Computed values

Measurements on KNbO3 (Amm2) find a bulk modulus of 142 GPa (high-pressure X-ray diffraction). GGA-PBEsol predicts that KNbO3 (potassium niobium oxide) (Pm-3m) has a bulk modulus of 190 GPa.
MACE-MPA-0+D3(BJ) (machine-learned potential) gives TaS2H (R3m) a shear modulus (Hill average) of 31.83 GPa, a Young's modulus (Hill average) of 79.45 GPa, an elastic constant C11 of 214.9 GPa, an elastic constant C12 of 54.48 GPa, an elastic constant C13 of 2.07 GPa and an elastic constant C33 of 52.37 GPa.
HSE12s gives P_C in Cr2C (chromium carbide) (R-3m) (8.33% P substitution) (remark: doubtful: the cell isn't fully relaxed) a density of states within about 0.4 eV of the Fermi level of 0.436 states/eV per atom.
PBEsol+U gives a (11-20)-oriented surface of RbMgCrF6 (rubidium magnesium chromium fluoride) (P312) (thickness t = 5.2 Å) an ionization potential of 7.09 eV.
rMS-RPBEl gives In_As^{×} in Ga2InN2As (P3m1) (24-atom host supercell) (remark: doubtful: the cell isn't fully relaxed) a density of states within about 0.4 eV of the Fermi level of 0.086 states/eV per atom.
GGA-PBEsol predicts that intermetallic Nb2PtGa3 (P6_3/mmc) (remark: without LO-TO splitting) has a highest zone-center phonon frequency of 329 cm⁻¹.
r²SCAN predicts that BiLa6SbO6 (Cm) has a mean electron effective mass of 0.86 electron masses.
r2SCAN+rVV10 gives WAlO4 (tungsten aluminum oxide) (Cmmm) a density of states within about 0.2 eV of the Fermi level of 0.156 states/eV per atom.